According to DFT-HSE06, tetragonal YCuOSe in P4/nmm has a calculated least direct gap of 2.50 eV. In experiments on it, the optical gap is 2.58 eV (polycrystal, bulk).
At the HSE06+D3 level, rhombohedral SnS2 in R-3m shows a calculated least direct gap of 2.52 eV, a density of 4.65 g/cm³ and an energy above competing phases of -81 meV/atom. In experiments on SnS2 (CdI2 type (C6), P-3m1), the smallest direct gap is 2.88 eV (direct transition, optical absorption). In experiments on SnS2 (P-3m1), the density is 4.5 g/cm³ (288 to 298 K).
At the DFT-HSE06 level, RbKCuP in P21/m shows a calculated least direct gap of 1.85 eV.
At the DFT-HSE06 level, orthorhombic BaSbO2Cl in Cmcm shows a calculated least direct gap of 3.99 eV.
At the DFT-r2SCAN level, Na2LiAlH6 in Fm-3m shows a calculated least direct gap of 3.50 eV.
At the DFT-HSE06 level, triclinic PbTi2SnO6 in P-1 shows a calculated least direct gap of 2.74 eV.
At the DFT-HSE06 level, triclinic AgZnF5 in P-1 shows a calculated least direct gap of 2.38 eV.
At the HSE06+D3 level, tetragonal Pb2HfO6 in P42/mnm shows a calculated least direct gap of 2.42 eV, a density of 9.66 g/cm³ and an energy above competing phases of 42 meV/atom.
At the HSE06+D3 level, monoclinic CdGa2SeS3 in P2 shows a calculated least direct gap of 3.10 eV and a density of 4.50 g/cm³.
According to DFT-HSE06, rhombohedral NbIO6 in R-3 has a calculated least direct gap of 3.65 eV.
According to DFT-HSE06, double perovskite Ba2YNbO6 has a calculated least direct gap of 4.50 eV. When it is measured, the band gap is 3.8 eV (powder, diffuse reflectance).
At the DFT-HSE06 level, tetragonal BaZnSbF in P4/nmm shows a calculated least direct gap of 0.11 eV.
At the DFT-r2SCAN level, orthorhombic Na3PO2S2 in Fmm2 shows a calculated least direct gap of 4.39 eV.
According to DFT-HSE06, ZnInF3 in Pm-3m has a calculated least direct gap of 3.95 eV.
According to DFT-r2SCAN, tetragonal Cs2SrH4 in I4/mmm has a calculated least direct gap of 3.27 eV.
According to DFT-HSE06, rhombohedral Ca2AsI in R-3m has a calculated least direct gap of 2.56 eV.